Computed values

Q: What does r²SCAN+U give for F4MnRb (space group P2_1/c)?
A: The V/N is 15.3 Å³ per atom.
Measurements on F4MnRb (P21/c) find a volume of 15.33 Å³/atom (293 K, diffraction).

Q: What does hybrid DFT (HSE06) give for La3O6V (space group Cmc2_1)?
A: The V/N is 15.9 Å³ per atom.

Q: What does r²SCAN+rVV10 give for K2Te6V3 (space group C2/m)?
A: The V/N is 30.1 Å³ per atom.

Q: What does DFT (r2SCAN) give for Ir7Mo (space group Fm-3m)?
A: The V/N is 14.3 Å³ per atom.